Crystal  Space group  Case  measured  Functional  Remark  Result
Ge2Si3  Cm  -  -  PBE  -  shortest center-to-vertex distance in the Si coordination polyhedron 2.364 Å; maximum first-shell bond length around silicon 2.442 Å
rock-salt RbF  Fm-3m  -  a = 5.63 Å (NaCl structure, x-ray diffraction), density 3.844 g/cm³ (NaCl structure, 298 K, X-ray density, X-ray diffraction)  PBE  -  a-axis lattice constant 5.741 Å; crystal density 3.666 g/cm^3; avg. NN distance r_NN 2.871 Å; closest interatomic contact involving rubidium 2.871 Å
ordered InSb₀.₅As₀.₅  No. 156  -  -  PBE  -  frequency of the lowest Γ-point optical mode (negative values denote imaginary frequencies) 27.99 cm-1
wurtzite InN  P63mc  -0.75% biaxial strain in the (10-10) plane  unstrained InN (P63mc): band gap 0.7 eV (photoluminescence)  PBE  -  calculated E_gap 0.00 eV
VTaMoC₃  No. 156  -  -  PBEsol  -  electronic density of states at the Fermi level N(E_F) 0.517 states/eV per atom
KLaZr2O6  Fm-3m  -  -  PBE  doubtful  hole conductivity effective mass (directional harmonic mean) 1.418 m_e
LaCd₄  No. 139  +3.6% shear deformation between [100] and [001]  -  PET-OMAD-S (machine-learned potential)  -  strain energy E_s 2.860 meV/atom; τ 0.994 GPa
LaCu₃Pt₂  No. 191  uniaxial strain ε = -1.6% along [11̄00]  -  r2SCAN  -  V/N 16.8 Å³ per atom
beta-silicon nitride  No. 176  -  volume 10.39 Å³/atom (150 K, diffraction)  PBE  -  V/N 10.6 Å³ per atom
cubic barium stannate  No. 221  -  volume 13.87 Å³/atom (diffraction)  LAK  -  V/N 14.5 Å³ per atom
Sc₂In₂YN₅  No. 44  -  -  PBEsol  -  crystal density 6.405 g/cm^3; avg. NN distance r_NN 2.276 Å; a-axis lattice constant 3.274 Å; unit cell dimension b 4.660 Å; unit-cell parameter c 16.26 Å; average nearest-neighbor distance at the 6-coordinate Y site 2.348 Å
KLaSn₂O₆  No. 123  -  -  SevenNet-0+D3(BJ) (machine-learned potential)  -  modulus of rigidity (Hill average) 75.32 GPa; Hill Young's modulus E_H 192.1 GPa; elastic constant C11 252.9 GPa; elastic constant C12 72.34 GPa; elastic constant C13 89.43 GPa; elastic constant C33 275.2 GPa
La2YLuO6  P3m1  -  -  SevenNet-0 (machine-learned potential)  -  V/N 15.0 Å³ per atom
InGaAl₄As₆  No. 21  -  -  HSE06@PBE  -  calculated E_gap 1.93 eV
La2Ag4SnGa  R-3m  -  -  PBE  -  V/N 23.4 Å³ per atom
ordered GaP₀.₅As₀.₅  No. 31  +2% equibiaxial strain in (001)  -  GFN1-xTB (tight binding)  -  strain energy E_s 4.947 meV/atom; average in-plane stress (tensile positive) 1.700 GPa
BeSbSe₃  No. 148  -  -  PET-OMAD-S+D3(BJ) (machine-learned potential)  -  frequency of the lowest Γ-point optical mode (negative values denote imaginary frequencies) -67.52 cm-1
MgLa₂O₄  No. 139  -0.8% equibiaxial strain in (001)  -  HSE06@PBE  -  calculated direct gap E_g,dir 4.314 eV
MnPtNi₆  No. 123  using the MnFeNi₆ cell parameters  -  PBE  -  magnetic moment 0.76 Bohr magnetons per atom
ordered Ge₀.₅Si₀.₅O₂  No. 7  +1.5% equibiaxial strain in (001)  -  LDA  -  m_e* 0.53 m_e
In2Al2PBi3  Pmm2  +1.2% biaxial strain in the (010) plane  -  PBEsol  -  maximum first-shell bond length around bismuth 2.889 Å; lattice strain Δd/d_0 of the (010) planes -0.950 %
Al₃PAs₂  No. 156  -  -  PBE  -  hole conductivity effective mass (directional harmonic mean) 0.265 m_e; modulus of rigidity (Hill average) 41.89 GPa; Hill Young's modulus E_H 105.3 GPa; elastic constant C11 135.6 GPa; elastic constant C12 44.50 GPa
MoWP2Cl2  P-6m2  on the lattice of MoWP2Br2  -  PBE+D3(BJ)  -  avg. NN distance r_NN 2.489 Å; average nearest-neighbor distance at the 3-coordinate Cl site 2.517 Å
NaCl-type mercury sulfide  -  -  -  PBE+SOC  -  electronic density of states near the Fermi level (within about 0.2 eV) 0.445 states/eV per atom; average Fermi velocity 5.540 10⁵ m/s
wurtzite Si₀.₅Ge₀.₅  No. 186  +1.6% equibiaxial strain in (101̄0)  Si0.5Ge0.5 (alloy, amorphous): optical gap 1.43 eV (film, hydrogenated a-Si,Ge:H, about 50 at.% Ge, magnetron sputtered, Tauc plot)  GW (G₀W₀@PBE)  doubtful: the step to a band edge, which was taken from another method's bands, may not hold here  calculated E_gap 0.67 eV
6H-SiC  P63mc  started as P63mc  band gap 2.9 eV (6H, 300 K, indirect)  r2SCAN  -  calculated E_gap 2.39 eV
FePI  No. 31  uniaxial strain ε = -1% along [010]  -  revPBE  -  V/N 19.0 Å³ per atom
Mg₂CdZnO₄  No. 6  -  -  PBEsol  doubtful  hole conductivity effective mass (directional harmonic mean) 0.747 m_e
ordered Sc₀.₇₅In₀.₂₅N  No. 166  +3.6% [11̄00] uniaxial strain, lateral dimensions fixed  -  PBE  doubtful  m_e* 0.44 m_e
BeBr2  Ibam  -  -  LDA  -  calculated direct gap E_g,dir 5.111 eV
Fe7Pd  Cmmm  -1% uniaxial strain along [100]  -  CHGNet 0.3.0 (machine-learned potential)  -  strain energy E_s 0.160 meV/atom; uniaxial tensile stress (negative in compression) -0.290 GPa
KLiTe2  P63/mmc  at 2 GPa  -  PBE  -  frequency of the lowest Γ-point optical mode (negative values denote imaginary frequencies) -40.08 cm-1